DFT results

[GGA-PBE] tetragonal TiTaCo₆ (space group P4/mmm), +4.5% biaxial strain in the (100) plane: unit-cell parameter c = 7.577 Å, ρ = 9.798 g/cc, average nearest-neighbour interatomic distance = 2.545 Å, shortest Ti–neighbor distance in the first coordination shell = 2.541 Å, longest Ti–neighbour distance in the first coordination sphere = 2.665 Å, perpendicular strain ε⊥ along the (100) normal = -5.471 %
[DFT-LDA] ScSnSe2I (space group I-4m2): lowest Γ-point phonon frequency excluding acoustic modes (imaginary reported as negative) = 19.00 cm^-1
[GGA-PBE] tetragonal BaTe₂ (space group I4/mcm) (remark: without LO-TO splitting): highest optical phonon frequency at Γ = 167 cm^-1
[GGA-PBEsol] LiRuIn2 (space group Fm-3m): mean atomic volume = 17 Å3/atom [measured: volume = 16.69 Å³/atom (diffraction)]
[GGA-PBE] ZrGeO4 (space group I-4m2): direction-averaged hole mass mh (harmonic mean) = 5.378 m_0
[r²SCAN] monoclinic CoNi₂Cu (space group P2/m): density of states within about 0.2 eV of the Fermi energy = 0.895 states/eV per atom, mean Fermi speed = 3.174 10⁵ m/s, spin polarisation in the vicinity of the Fermi level = -67.31 %, largest single-site spin moment (m_max) = 1.911 μB
[PET-OMat-S (machine-learned potential)] tetragonal Sc₅In₂N₇ (space group I4/mmm): lowest Γ-point phonon frequency excluding acoustic modes (imaginary reported as negative) = 84.40 cm^-1
[GGA-PBEsol] tetragonal KAgO (space group I4/mmm), +3% shear strain between [110] and [001] (remark: doubtful): direction-averaged hole mass mh (harmonic mean) = 3.025 m_0
[GGA-PBE] rhombohedral ordered Cu₄Zn₀.₅Cd₀.₅O₅ (space group R-3m): mean atomic volume = 10 Å3/atom
[GGA-PBEsol] SiGe (space group Imm2) (remark: without LO-TO splitting): highest optical phonon frequency at Γ = 480 cm^-1 [measured: Si0.5Ge0.5 (diamond-type random alloy, Fd-3m): highest zone-centre phonon = 490 cm⁻¹ (film, 300 K, Raman scattering)]
[GGA-PBE] SnSb2Te4, sheet, +0.75% biaxial strain in its plane: computed direct band gap = 0.848 eV
[GGA-PBEsol] tetragonal Fe₂CoPd₅ (space group P4/mmm), +1.5% biaxial strain in the (100) plane, other dimensions held (remark: doubtful): elastic strain energy = 8.250 meV/atom
[GGA-PBEsol] orthorhombic TiSiC₂ (space group Ima2): CBM effective mass = 0.84 m_0
[GGA-PBE] BiSi2NbO8 (space group I-4m2), +2.25% uniaxial strain along [001], other dimensions held: direction-averaged hole mass mh (harmonic mean) = 0.575 m_0, elastic strain energy = 7.270 meV/atom, σ_uniaxial (tensile > 0) = 8.826 GPa
[SevenNet-0 (machine-learned potential)] tetragonal CsAs₄F₁₃ (space group I-4): mean atomic volume = 18 Å3/atom [measured: volume = 17.10 Å³/atom (200 K, diffraction)]
[r²SCAN] cubic Ta₂MoZn (space group Fm-3m): mean atomic volume = 16 Å3/atom